DFT results

compound  symmetry  system  theory  remark  result  experiment
InGaSe3  P21/m  sheet, 3 layers  HSE12  -  calculated Eg (direct) 2.146 eV  -
trigonal Na6OTe2  P-3m1  -  DFT-HSE06  -  calculated Eg (direct) 2.402 eV  -
Cs3AgF4  Immm  (100) surface, 10.1 Å film  r²SCAN+rVV10  -  calculated Eg (direct) 1.748 eV  -
rhombohedral HfPt2S6  R-3  isolated sheet, 2 layers thick  evGW0@r²SCAN  -  calculated Eg (direct) 2.898 eV  -
trigonal In5AlAs6 (10-10)  P31m  slab thickness = 12.7 Å  DFT-r2SCAN  -  calculated Eg (direct) 1.213 eV  -
monoclinic In7GaSe8  Cm  -  DFT (LDA)  -  calculated Eg (direct) 0.195 eV  -
rhombohedral Y2CBr2  R-3m  isolated sheet, 2 layers thick  HSE06+D3  -  calculated Eg (direct) 1.707 eV; harmonic average of the effective mass of holes over crystal directions 0.740 m0  -
rhombohedral ZnSe (11-20)  R3m  slab thickness = 9.9 Å  HSEsol  -  calculated Eg (direct) 2.835 eV  bulk ZnSe (F-43m): band gap = 2.82 eV
orthorhombic GaAl2PSb2 (100)  Imm2  slab thickness = 8.4 Å  vdW-DF2  -  calculated Eg (direct) 1.327 eV  -
GaAl4As2Sb3  I-4m2  (100) surface, 6.3 Å film  HISS  -  calculated Eg (direct) 1.078 eV  -
Mg2SiO4  Fddd  (001) surface, 5.4 Å film  HISS  -  calculated Eg (direct) 5.879 eV  bulk Mg2SiO4 (forsterite, Pnma): band gap = 7.8 eV
orthorhombic Ga5P2AsSb2 (010)  Imm2  slab thickness = 8.1 Å  DFT-r2SCAN  -  calculated Eg (direct) 0.806 eV  -
Ca5Se4Te  I4/m  (001) surface, 11.9 Å film  DFT-r2SCAN  -  calculated Eg (direct) 2.513 eV  -
GeSi5  P21/m  (010) surface, 7.7 Å film, hydrogen-capped  HISS  -  calculated Eg (direct) 2.132 eV  -
ullmannite-type IrSbSe (001)  -  slab thickness = 9.3 Å  HSE12  -  calculated Eg (direct) 1.128 eV  -
In4GaP4Sb  Imm2  -  HISS+SOC  -  calculated Eg (direct) 1.005 eV; harmonic average of the effective mass of holes over crystal directions 0.185 m0  -
orthorhombic Cd3S2Te (010)  Imm2  slab thickness = 6.4 Å  r²SCAN+D3(BJ)-ATM+SOC  -  calculated Eg (direct) 1.486 eV  -
Tl2ZrBr6  -  (001)-oriented slab, around 12 Å in thickness, indices relative to the ordered structure's axes  DFT-PBEsol  -  calculated Eg (direct) 2.521 eV  -
orthorhombic MgHg2Te3  Imm2  -  DFT-HSE06  -  calculated Eg (direct) 0.939 eV  -
monoclinic WMoS3Te  Pm  isolated sheet, layer count 1  TASK  -  calculated Eg (direct) 1.741 eV  -
rhombohedral InAl3P3Sb (11-20)  R3m  slab thickness = 10.1 Å  DFT-PBEsol  -  calculated Eg (direct) 0.822 eV  -
monoclinic InGa3Al2As6  C2  -  HISS+SOC  -  calculated Eg (direct) 1.861 eV  -
YTlGeBr6  -  (11-20)-oriented slab, thickness t ≈ 14 Å (ordered-cell indices), I substitution at the outermost Br sites  DFT-HSE06  -  calculated Eg (direct) 3.863 eV  -
monoclinic ScOF  P21/c  (010) surface, 10.2 Å film  DFT-r2SCAN  -  calculated Eg (direct) 3.092 eV  -
rhombohedral Pb5Se2Te3 (11-20)  R-3m  slab thickness = 6.7 Å  DFT-PBEsol  doubtful: the gap is so narrow that the bands may be crossed or inverted  calculated Eg (direct) 0.430 eV  -
monoclinic GaAl2P2Sb (010)  Cm  slab thickness = 4.0 Å  optB86b-vdW  -  calculated Eg (direct) 1.924 eV  -
LiNbO3-type MgTiO3 (11-20)  R3c  slab thickness = 7.6 Å  HISS  -  calculated Eg (direct) 5.625 eV  bulk MgTiO3 (geikielite, R-3): band gap = 3.7 eV
orthorhombic CuBiS2 (100)  Fdd2  slab thickness = 3.8 Å  DFT (LDA)  -  calculated Eg (direct) 1.234 eV  bulk CuBiS2 (Pnma): band gap = 1.65 eV (approximate value)
orthorhombic Ba2TiS3Se (010)  Immm  slab thickness = 4.9 Å  HISS  -  calculated Eg (direct) 2.639 eV  -
tetragonal BeGeN2 (110)  I-42d  slab thickness = 5.9 Å  DFT-HSE06  -  calculated Eg (direct) 3.438 eV  bulk BeGeN2 (Pmc21): band gap = 4.9 eV (powder, diffuse reflectance)
tetragonal Hg2Zn3Te5 (100)  I-4m2  slab thickness = 8.8 Å  DFT-PBEsol  -  calculated Eg (direct) 0.928 eV  -
InGa3Al2N6  C2  -  HISS+SOC  -  calculated Eg (direct) 3.933 eV  -